## BiMgSbO₆ in P4₂nm
DFT (PBEsol) results
average volume per atom: 12.1 Å³/atom

## Pb₃Se₂Te in C2/c
DFT (PBEsol) results
E_form: -0.46 eV atom⁻¹

## L12 Pd₃La(111) surface, 7.2 Å film
r2SCAN meta-GGA results
remark: doubtful: it includes the strain energy of another functional's geometry
surface energy γ: 1.22 J m-2

## rosiaite-type CaSb₂O₆(11-20) surface, 8.0 Å film
HSE06 hybrid DFT results
calculated E_gap: 3.43 eV
experimental value: bulk CaSb2O6 (P-31m): band gap = 5.0 eV (powder, optical)

## Al6AsP2Sb3 in Cm, Te substituting for As, 1 in 4
revPBE+D3(BJ) results
remark: doubtful: it includes the strain energy of another functional's geometry
ΔE_sub: 0.67 eV

## GeCSi₆(010) surface in Cm, 7.4 Å film
DFT (PBE) results
mean nearest-neighbour (NN) spacing: 2.117 Å
film thickness measured between the outermost atomic centers: 6.656 Å
minimum distance between any two atoms: 1.810 Å

## rock salt NaCl in Fm-3m
GW (G₀W₀@PBE) results
calculated E_gap: 7.83 eV
experimental value: optical gap = 7.9 eV (lowest absorption peak)

## ordered Ge₀.₄Si₀.₆ in C2/m
SevenNet-l3i5 (machine-learned potential) results
average volume per atom: 21.7 Å³/atom

## AgCrSe2 in R3m, under +1% of biaxial strain in the (0001) plane
AM05 results
largest single-site spin moment (m_max): 3.222 Bohr magnetons
experimental value: unstrained AgCrSe2 (R3m): ordered moment = 2.7 μB (for Cr, neutron diffraction)

## Sn2Ge4Se3Te3 in Cm, (010) surface, 12.5 Å film
rev-vdW-DF2 results
conduction band minimum below the vacuum level: 4.30 eV

## Sn₂CGe(11-20) surface in R3m, 4.0 Å film
RPBE results
ionisation energy: 4.41 eV

## Ge2SiN4 in P21/m
PW91 results
remark: doubtful: it includes the strain energy of another functional's geometry
E_form: -0.36 eV atom⁻¹